Calculated properties

Measurements on BiFeO3 (R3c) find a volume of 12.40 Å³/atom (10 K, diffraction). DFT-PBE predicts that BiFeO3 (P4mm) (remark: not the ground state) has a volume of 14 Å³ per atom. PET-MAD-S 1.6 (machine-learned potential) predicts that orthorhombic K2AuAs (Cmcm) has a volume of 29 Å³ per atom. PET-OMat-S+D3(BJ) (machine-learned potential) predicts that trigonal ordered SnS1.6Se0.4 (P-3m1) has a volume of 23 Å³ per atom. SevenNet-0 (machine-learned potential) gives tetragonal Tl2CsScF6 (I4/m) a volume of 22 Å³ per atom. SevenNet-l3i5 (machine-learned potential) gives orthorhombic PdNiGe2 (Pmn2_1) (+0.75% equibiaxial strain in (001)) a volume of 15 Å³ per atom. DFT-PBEsol predicts that tetragonal YTaS4 (P-4m2) has a volume of 20 Å³ per atom. MEAM (force field) gives tetragonal MnFeNi6 (P4/mmm) (+1.2% equibiaxial strain in (001)) a volume of 11 Å³ per atom. DFT (LDA) predicts that monoclinic Ta2CN (C2/m) has a volume of 11 Å³ per atom. DFT-PBE predicts that cubic perovskite SrHfO3 has a volume of 14 Å³ per atom. DFT-PBEsol predicts that trigonal ordered Ge0.5SiSn0.5C (P3m1) has a volume of 15 Å³ per atom. PET-OMat-S (machine-learned potential) gives Ag3Cu2NiSn2 (Pm) (+4.5% biaxial strain in the (001) plane) a volume of 18 Å³ per atom. DFT-PBEsol predicts that orthorhombic Cs2HgS2 (Pbam) (-1.2% equibiaxial strain in (010)) has a volume of 36 Å³ per atom.